Simulation summary

Q: What does r2SCAN give for Al3FeSc4 [No. 229]?
A: The ΔEf is -0.35 eV per atom.

Task: estimate the r2SCAN+U result for AlNiTeO6 [No. 7].
Answer: ΔEf -1.74 eV per atom

Q: What does r2SCAN give for MgZrO3 [R-3]?
A: The ΔEf is -3.36 eV per atom.

Q: What does HSE06+D3 give for Na2SiOS2 [No. 36]?
A: The ΔEf is -1.66 eV per atom.

Q: What does r2SCAN give for Mn2TaB4 [No. 71]?
A: The ΔEf is -0.60 eV per atom.

Task: estimate the r2SCAN+rVV10 result for Rh3Te8 [No. 148].
Answer: ΔEf -0.41 eV per atom

Q: What does vdW-DF3-opt2 give for PtTe [No. 166]?
A: The ΔEf is -0.32 eV per atom.

Task: estimate the r2SCAN+U result for V3Ca2O8 [No. 12].
Answer: ΔEf -2.84 eV per atom

Task: estimate the r2SCAN result for GdCuSb2 [P4/nmm].
Answer: ΔEf -0.70 eV per atom

Q: What does PBE0 give for Na3Sr2SbO6 [C2/m]?
A: The ΔEf is -2.05 eV per atom.

Task: estimate the r2SCAN+rVV10 result for GaInCu2Te4 [No. 82].
Answer: ΔEf -0.32 eV per atom

Q: What does r2SCAN give for AlTcSc [No. 74]?
A: The ΔEf is -0.53 eV per atom.

Q: What does rev-vdW-DF2 give for TiS5 [Cmcm]?
A: The ΔEf is -0.66 eV per atom.

Q: What does r2SCAN give for SrSi2 [No. 191]?
A: The ΔEf is -0.36 eV per atom.
As measured, SrSi2 (I41/amd) has a formation enthalpy of -120.9 kJ/mol (298 K, Knudsen effusion mass spectrometry and weight loss).

Q: What does HSE06+D3 give for beta-GaSe?
A: The ΔEf is -0.67 eV per atom.
As measured, GaSe (phase not stated) has a formation enthalpy of -161.2 kJ/mol, or -0.8354 eV/atom.

Q: What does HSE06 give for SnAlNaS4 [No. 82]?
A: The ΔEf is -0.95 eV per atom.

Q: What does r2SCANh give for Ta2O13Se4 [No. 7]?
A: The ΔEf is -1.60 eV per atom.

Q: What does r2SCAN+U give for VSi2O6 [C2/c]?
A: The ΔEf is -2.84 eV per atom.

Q: What does r2SCAN give for ZnAg6Mg3 [No. 99]?
A: The ΔEf is -0.13 eV per atom.

Task: estimate the r2SCANh result for MgGeO3 ilmenite.
Answer: ΔEf -2.36 eV per atom
Experimentally, MgGeO3 (phase not stated) has a formation enthalpy of -1208.3 kJ/mol (298 K).

Task: estimate the r2SCAN result for HfGeSe [P4/nmm].
Answer: ΔEf -1.05 eV per atom

Task: estimate the r2SCAN result for IrOs3Hf4 [No. 229].
Answer: ΔEf -0.83 eV per atom

Q: What does PBE0 give for Sr2BaO3 [No. 164]?
A: The ΔEf is -2.71 eV per atom.

Task: estimate the rev-vdW-DF2 result for Cu4BaAs2 [No. 166].
Answer: ΔEf -0.35 eV per atom